| Compound | Symmetry | Case | lab value | Functional | Result |
|---|---|---|---|---|---|
| Ge2N2O | I4/mmm | - | Ge2N2O (Cmc21): volume = 13.68 Å³/atom (diffraction) | PBEsol+U | volume 13.6 Å³/atom |
| LiNbO3-type ZnGeO3 | R3c | +1.8% shear strain between [1-100] and [11-20] | - | HSE06 | calculated band gap 3.66 eV |